Within AM05, CsKTl2Pb2 (P4mm, No. 99) (remark: doubtful: it includes the strain energy of another functional's geometry) is found to have a ΔHf of -0.18 eV atom⁻¹.
Within r2SCAN, CuAgO3 (C2, No. 5) (1/1 superlattice) is found to have a mass per unit volume of 6.498 g/cm3, an avg. NN distance rNN of 1.873 Å, an a-axis lattice constant of 10.03 Å, a cell parameter along the b axis of 3.599 Å, a unit-cell edge length c of 7.836 Å and a conventional unit-cell parameter β of 127.6 °.
Hf4AgHgN2 (P-3m1) (2 + 2 superlattice) was studied in r2SCAN, where its ΔHf equals -1.00 eV atom⁻¹.
TaVMo2Mn2Ge2 (P-4m2, No. 115) (1/1 superlattice) was studied in r2SCAN (remark: doubtful), where its net magnetic moment μ equals 0.50 μB/atom.
Within PBEsol, Sc4SbAsS2 (R-3m, No. 166) (2/2 superlattice) is found to have a V/N of 19.4 Å³ per atom.
Ti2Nb2MoCo3 (P4/mmm, No. 123) (4/4 superlattice) was studied in r2SCAN, where its density of states N(E) averaged over approximately EF ± 0.4 eV equals 0.629 states/eV per atom, its DOS spin polarization near EF equals 33.85 % and its maximum local spin moment equals 1.649 Bohr magnetons.
ZrNiAuAl (P-3m1, No. 164) was studied in PBEsol, where its density of states N(E) averaged over approximately EF ± 0.4 eV equals 0.491 states/eV per atom.
CaTiSb2 (R-3m, No. 166) was studied in PET-OMat-S (machine-learned potential), where its ΔHf equals -0.63 eV atom⁻¹.
Within PBEsol+D3(BJ), a nanosheet of SrH2S2 (bilayer, 0° twist, H atop Sr) is found to have an ionisation energy of 5.21 eV.
Within PBEsol, Ir3PtCo2 (P3m1, No. 156) is found to have a mass per unit volume of 18.56 g/cm3, an avg. NN distance rNN of 2.560 Å, an a-axis lattice constant of 2.680 Å, a unit-cell edge length c of 12.80 Å and a mean interatomic distance between cobalt and its 12 nearest neighbouring atoms of 2.590 Å.
Within r2SCAN, BGe2As (I-42d, No. 122) is found to have a V/N of 17.9 Å³ per atom.
Within PET-MAD-S 1.6 (machine-learned potential), CdPbAsP (I212121) (1 + 1 superlattice) is found to have an incompressibility of 53 GPa.
Within PBEsol, Ag8InSbBi2 (P-4m2, No. 115) (2/2 superlattice) is found to have a ΔHf of 0.04 eV atom⁻¹.
MoPt2Pd2 (C2/m) was studied in GAM (remark: doubtful: it includes the strain energy of another functional's geometry), where its ΔHf equals -0.09 eV atom⁻¹.
LaPrCu2O6 (R32, No. 155) (1/1 superlattice) was studied in PBEsol, where its ΔHf equals -2.12 eV atom⁻¹.
Within LDA, LaScZr2P4 (P2_1/m, No. 11) (2/2 superlattice) is found to have a density of states N(E) averaged over approximately EF ± 0.4 eV of 0.365 states/eV per atom.
Within optB88-vdW, TiCr2 (Fd-3m, No. 227) is found to have a V/N of 13.2 Å³ per atom. As measured, TiCr2 (P63/mmc) has a volume of 14.05 Å³/atom (diffraction).
Within r2SCAN, Sc3Ru2Fe (Cmmm, No. 65) is found to have a ΔHf of -0.40 eV atom⁻¹.
Within MACE-MPA-0 (machine-learned potential), Mn2Pd4SiGe (C2/m) (2 + 2 superlattice) is found to have a G_VRH of 42.73 GPa, a Young's modulus (Voigt–Reuss–Hill average) of 115.0 GPa, a Poisson's ratio νH in the Hill approximation of 0.346, a longitudinal sound speed in the polycrystalline material of 4.534 km/s, an isotropic aggregate VS of 2.202 km/s and a Debye temperature from elastic wave velocities of 298.8 K.
Within LDA, MoWIrPt5 (Amm2, No. 38) (1/1 superlattice) is found to have a density of states N(E) averaged over approximately EF ± 0.4 eV of 0.821 states/eV per atom.
RhLi2Ga (P2_1/m, No. 11) was studied in PBEsol, where its calculated bandgap equals 0.00 eV.
Within PBEsol, RbCsKCu3P2 (R-3m, No. 166) (2/2 superlattice) is found to have a V/N of 25.0 Å³ per atom.
Within PBEsol, TaWCo8Cu2 (P-4m2, No. 115) (2/2 superlattice) is found to have a V/N of 11.3 Å³ per atom.
Within HSE06, CaF2-type platinum dialuminide is found to have a V/N of 17.2 Å³ per atom. When it is measured, the volume is 17.20 Å³/atom (diffraction).
Co2Ag (I4/mmm, No. 139) was studied in PBEsol, where its net magnetic moment μ equals 1.07 μB/atom.
WIr5 (Cmmm, No. 65) was studied in OFR2, where its density of states N(E) averaged over approximately EF ± 0.4 eV equals 0.649 states/eV per atom.
ordered Pd2Te0.5S0.5 (P-6m2, No. 187) (1/1 superlattice) was studied in PBEsol, where its isotropic aggregate VS equals 1.533 km/s and its Debye temperature from elastic wave velocities equals 200.6 K.
Sr4AgAuO4F2 (C2/m) was studied in HSE06, where its V/N equals 19.4 Å³ per atom.
MgMnMo2O8 (P2) (1 + 1 superlattice) was studied in r2SCAN, where its net magnetic moment μ equals 0.42 μB/atom.
Sc3BiSbTe (P2/m, No. 10) (1/1 superlattice) was studied in PET-OMAD-S (machine-learned potential), where its incompressibility equals 71 GPa.
Within LAK, CsPbP (R3m) is found to have a V/N of 37.9 Å³ per atom.
Within LDA, CrFeIrPt (Pmm2, No. 25) (1/1 superlattice) (remark: not the ground state) is found to have a net magnetic moment μ of 1.28 μB/atom.